Computed values

With r2SCAN, we obtain for RuCoIrPdSi8 (Pmm2) a density of states N(E) averaged over approximately E_F ± 0.4 eV of 0.290 states/eV per atom.
Calculations on a 2D form of BiSbSe3 with GLLB-SC yield a theoretical E_g^dir of 1.468 eV.
Calculations on ordered Ge1.5Si1.5N4 (Pm) with PBEsol yield a hole effective mass (harmonic mean over directions) of 1.230 m_e.
With r2SCAN+D3(BJ), we obtain for SbBP2 (P3m1) (at the lattice parameters of AlBP2) (remark: doubtful) an average Fermi velocity of 5.694 10⁵ m/s.
With PBE, we obtain for Sc3CoC4 (Immm) (ε_biax = -1% in the (001) plane) an average volume per atom of 10.9 Å³ per atom. Experimentally, unstrained Sc3CoC4 (Immm) has a volume of 11.11 Å³/atom (293 K, diffraction).
Calculations on GePbCSn (R3m) with PET-OMAD-S (machine-learned potential) yield an average volume per atom of 22.2 Å³ per atom.
With rSCAN, we obtain for ordered Sr0.5Ca0.5SnO3 (Fm-3m) (remark: doubtful: it includes the strain energy of another functional's geometry) a formation energy from the elements of -2.43 eV atom⁻¹.
Calculations on a 2D form of GeSb2Se2Te2 (-2% in-plane uniaxial strain perpendicular to the shortest lattice vector) with r2SCAN (remark: doubtful) yield an electron affinity χ of 3.96 eV.
With PBE, we obtain for ordered PbTe0.5S0.5 (Ima2) a theoretical bandgap energy of 0.00 eV.
With PBE, we obtain for Zn3S2Se (C222) ([010] axis strained uniaxially by -1.2%) a strain energy of 0.968 meV per atom and a uniaxial tensile stress (negative in compression) of -1.045 GPa.
Calculations on GaAl2BAs4 (Cm) ([100] axis strained uniaxially by +2.4%) with HSE06@PBE yield a theoretical E_g^dir of 0.922 eV.
With PBE, we obtain for w-BN (P63mc) (-0.75% biaxial strain in the (0001) plane) (remark: without LO-TO splitting) a highest Γ-point phonon frequency of 1125 cm⁻¹. Measurements on unstrained BN (hexagonal, AA' stacking, P63/mmc) find a highest zone-centre phonon of 1366 cm⁻¹ (Raman spectroscopy).
With HSE06@PBE, we obtain for ordered In0.625Al0.375N (C2/m) ((010) plane strained biaxially by +1%, remaining dimensions unchanged) a theoretical E_g^dir of 2.116 eV.
Calculations on TiMoRu3Ir3 (P4mm) with BLYP (remark: doubtful: it includes the strain energy of another functional's geometry) yield a formation energy from the elements of -0.30 eV atom⁻¹.
Calculations on GaAlNSb (P3m1) with r2SCAN+SOC yield a density of states N(E) averaged over approximately E_F ± 0.2 eV of 0.232 states/eV per atom.
Calculations on β-MoSi2 (P6222) with PET-OMat-S (machine-learned potential) yield a wavenumber of the lowest-lying optical phonon at the Brillouin zone centre (negative if imaginary) of 179.6 cm⁻¹.